First-principles data

We ran PBEsol on RuCoNiSi6 (P3m1, No. 156) and found that its density of states within about 0.2 eV of the Fermi level is 0.384 states/eV per atom. When Cd2SeSO8 (Amm2, No. 38) is calculated with LDA, the calculated smallest direct gap is 2.252 eV. We ran PBE on Zn3SSe2 (P-3m1) and found that its density of states within about 0.2 eV of the Fermi level is 0.223 states/eV per atom. When Li3Ag (Fm-3m, No. 225) is calculated with WC, the density of states within about 0.2 eV of the Fermi level is 0.384 states/eV per atom and the mean Fermi velocity is 7.346 10⁵ m/s. When Bi3ZnN (Pm-3m) (on the lattice of Ir3ZnN) is calculated with PBE (remark: doubtful), the density of states within about 0.2 eV of the Fermi level is 0.550 states/eV per atom. When orthorhombic iridium monosilicide (+6.75% shear, axes [100] and [010]) is calculated with r2SCAN, the lowest optical phonon at the zone centre (negative if imaginary) is 81.83 cm⁻¹. We ran AM05 on CoCuAl2 (R3m, No. 160) and found that its net magnetic moment is 0.24 μB/atom. We ran MACE-MPA-0 (machine-learned potential) on RuPtNiSi6 (Imm2, No. 44) and found that its lowest optical phonon at the zone centre (negative if imaginary) is 61.58 cm⁻¹. We ran r2SCAN+rVV10 on WMo3STe7 (Pm) and found that its calculated band gap is 0.00 eV. When Ta3Nb3Br16 (Cm, No. 8) (+0.5% (001) biaxial strain) is calculated with rev-vdW-DF2, the volume is 25.9 Å³/atom. We ran PBEsol on LaSb5O12 (R-3m) (+2.4% biaxial strain in the (0001) plane) and found that its strain normal to the (0001) plane is -1.514 %. When Na5CoSO2 (P4/mmm) (-0.5% biaxial strain in the (001) plane) is calculated with PBE0, the calculated band gap is 3.23 eV. We ran RPBE on ScBiMn2O6 (R3, No. 146) and found that its net magnetic moment is 0.80 μB/atom. We ran MACE-MPA-0 (machine-learned potential) on tetragonal strontium hafnium oxide (I4/mcm, No. 140) and found that its volume is 13.9 Å³/atom. When Sr2TiPbO6 (P4/mmm, No. 123) is calculated with PBEsol, the calculated band gap is 0.38 eV. When W2S3Se (Cm, No. 8) (at 3 gigapascals) is calculated with GFN1-xTB (tight binding) (remark: doubtful), the mean electron effective mass is 0.60 m_e. We ran PET-OMAD-S (machine-learned potential) on Al4As3Sb (R3m, No. 160) (-1% (0001) biaxial strain) and found that its energy relative to the unstrained cell is 1.971 meV/atom and its mean in-plane stress, positive in tension is -1.314 GPa. When GaAlN2 (P3m1, No. 156) (+1.5% (11-20) biaxial strain) is calculated with r2SCAN, the mean electron effective mass is 0.24 m_e. We ran PBE on Mo2Mn4Fe11C5 (C2/m, No. 12) and found that its largest spin moment on one atom is 2.190 μB. We ran rSCAN on rhombohedral GeSe (R3m) (+2% biaxial strain in the (0001) plane) (remark: doubtful: it relaxed to a cell whose proportions differ from the given one's by over 8%) and found that its volume is 24.0 Å³/atom. In experiments on unstrained GeSe (Pnma), the volume is 22.57 Å³/atom (diffraction). When ilmenite-type sodium metaniobate (R-3, No. 148) is calculated with PBEsol, the volume is 12.7 Å³/atom. As measured, it has a volume of 12.83 Å³/atom (diffraction). When cubic strontium zirconium oxide (Pm-3m, No. 221) is calculated with PBE, the lattice constant a is 4.165 Å, the density is 5.214 g/cm³, the mean distance to the nearest neighbour is 2.255 Å, the shortest distance from Sr to its first shell of neighbours is 2.945 Å and the longest distance from Sr to its first shell of neighbours is 2.945 Å. As measured, it has a = 4.154 Å (cubic perovskite, high-temperature phase, stable above 1360 K) and a density of 5.48 g/cm³ (cubic, theoretical density). We ran PBE on rock-salt magnesium monosulfide and found that its Poisson's ratio (Hill average) is 0.217, its longitudinal speed of sound in a polycrystal is 7.392 km/s, its transverse speed of sound in a polycrystal is 4.446 km/s and its elastic Debye temperature is 559.8 K. When SiGeO4 (P21/c, No. 14) is calculated with rigid-ion Morse (force field), the volume is 8.9 Å³/atom.